formula	symmetry	method	cell volume per atom [A^3/atom]	measured
AlI3O9	P63	SevenNet-0+D3(BJ) (machine-learned potential)	14.0	-
Mn2LaGe2	I4/mmm	MACE-MPA-0 (machine-learned potential)	18.7	-
Mg4ZnO5	I4/mmm	PBEsol	9.4	-
TiBaS2O	P4/mmm	MACE-MPA-0 (machine-learned potential)	19.6	-
NiMo3	Pm-3m	SevenNet-0 (machine-learned potential)	14.7	-
Pb2SeTe	R-3m	PET-MAD-S 1.6 (machine-learned potential)	32.4	-
1T-SnSe2	P-3m1	CHGNet 0.3.0+D3(BJ) (machine-learned potential)	24.6	volume = 25.64 Å³/atom (diffraction)
Ta2C	P-31m	LDA	13.4	Ta2C (P-3m1): volume = 13.77 Å³/atom (293 K, diffraction)